When L11 PtPd [R-3m, No. 166] is calculated with GGA-PBEsol, the density of states within about 0.2 eV of the Fermi level is 1.837 states/eV per atom and the mean Fermi velocity is 3.492 10⁵ m/s.

We ran GGA-PBE on cubic CsO4Cl [F-43m, No. 216] and found that its lowest optical phonon at the zone centre (negative if imaginary) is 23.28 cm⁻¹.

When TiS2 [P-3m1, No. 164] is calculated with PBE+D3(BJ), the volume is 17.9 Å³ per atom. Experimentally, it has a volume of 18.96 Å³/atom (diffraction).

We ran r²SCAN on SnSi3C2Ge2 [Cmm2, No. 35] and found that its lattice constant a is 6.337 Å, its lattice constant b is 7.723 Å, its lattice constant c is 5.320 Å, its density is 4.748 g/cm³, its mean distance to the nearest neighbour is 2.081 Å and its shortest distance from Si to its first shell of neighbours is 1.900 Å.

When face-centered cubic Ti (at 2 GPa) is calculated with GGA-PBEsol, the density of states within about 0.2 eV of the Fermi level is 1.694 states/eV per atom and the mean Fermi velocity is 3.463 10⁵ m/s.

When BaSrHfPbO6 [P42/mmc] is calculated with GGA-PBEsol, the theoretical smallest direct gap is 1.774 eV.

When Cs2SnGeCl6 [P4/mmm] is calculated with PET-MAD-S 1.6 (machine-learned potential), the volume is 32.1 Å³ per atom.

We ran GGA-PBE on Zn5S3SeTe [R3m] and found that its energy of formation is -0.67 eV per atom.

We ran rVV10 on SnGe3Se4 [Pm, No. 6] (remark: doubtful: it includes the strain energy of another functional's geometry) and found that its energy of formation is -0.30 eV per atom.

When HfSi4C3Ge2 [I-4m2] is calculated with MACE-MPA-0 (machine-learned potential), the volume is 15.1 Å³ per atom.

When Ta2NbP3 [Pmc21] is calculated with r²SCAN (remark: doubtful: it includes the strain energy of another functional's geometry), the energy of formation is -0.53 eV per atom.

When ZnSiN2 [R3m] (at 10 GPa) is calculated with GGA-PBEsol, the volume is 10.0 Å³ per atom.

We ran BLYP on YSc2N3 [I4/mmm, No. 139] and found that its elastic constant C33 is 319.7 GPa, its elastic constant C44 is 140.3 GPa, its Poisson's ratio (Hill average) is 0.195, its longitudinal speed of sound in a polycrystal is 8.507 km/s, its transverse speed of sound in a polycrystal is 5.235 km/s and its elastic Debye temperature is 730.2 K.

We ran LDA on SrZrN2 [R-3m, No. 166] (biaxial ε_∥ = -1.6%, (0001) plane) (remark: without LO-TO splitting) and found that its top optical phonon is 620 cm⁻¹.

We ran PET-OMAD-S (machine-learned potential) on Li8SiGeO8 [Amm2, No. 38] (-1.6% [010] uniaxial strain) and found that its energy relative to the unstrained cell is 1.088 meV/atom and its uniaxial stress, positive in tension is -2.323 GPa.

When PtCoNiSi6 [I4mm] (at 6 GPa) is calculated with optB88-vdW, the density of states within about 0.2 eV of the Fermi level is 0.135 states/eV per atom.

When NiAs-type IrSn is calculated with GGA-PBEsol, the density of states within about 0.2 eV of the Fermi level is 0.390 states/eV per atom and the mean Fermi velocity is 7.811 10⁵ m/s.

We ran GGA-PBEsol on HfSiO4 [C2/m, No. 12] and found that its density is 6.295 g/cm³, its mean distance to the nearest neighbour is 1.750 Å, its lattice constant a is 12.05 Å, its lattice constant b is 3.727 Å, its lattice constant c is 6.892 Å and its β of the conventional cell is 112.7 °. In the lab, HfSiO4 (zircon type (hafnon), I41/amd) shows a density of 6.95 g/cm³ (synthetic).

When NiSb [F-43m, No. 216] is calculated with GGA-PBEsol, the energy of formation is 0.23 eV per atom. Experiment gives NiSb (P63/mmc) a formation enthalpy of -20 kcal/mol (298 K).

When fluorite-type CoSi2 [Fm-3m] is calculated with GFN1-xTB (tight binding) (remark: without LO-TO splitting), the top optical phonon is 336 cm⁻¹.

When PbTi2SnO6 [P4/mmm] is calculated with MACE-MPA-0 (machine-learned potential), the lowest optical phonon at the zone centre (negative if imaginary) is -187.6 cm⁻¹.

We ran LAK on WCoSi [Pnma, No. 62] (remark: doubtful: the average over energy may be far from the value at the Fermi level itself, and can even change the other way) and found that its density of states within about 0.4 eV of the Fermi level is 0.605 states/eV per atom.

We ran GGA-PBE on MgZn2O3 [Imm2, No. 44] (biaxial ε_∥ = +1%, (001) plane) and found that its lattice constant a is 3.310 Å, its lattice constant b is 9.897 Å, its lattice constant c is 4.529 Å, its density is 4.545 g/cm³, its mean distance to the nearest neighbour is 1.994 Å and its shortest distance from Mg to its first shell of neighbours is 1.984 Å.

When CoIr2PdSi4 [Pm] (at 12 GPa) is calculated with GGA-PBE, the density of states within about 0.2 eV of the Fermi level is 0.260 states/eV per atom.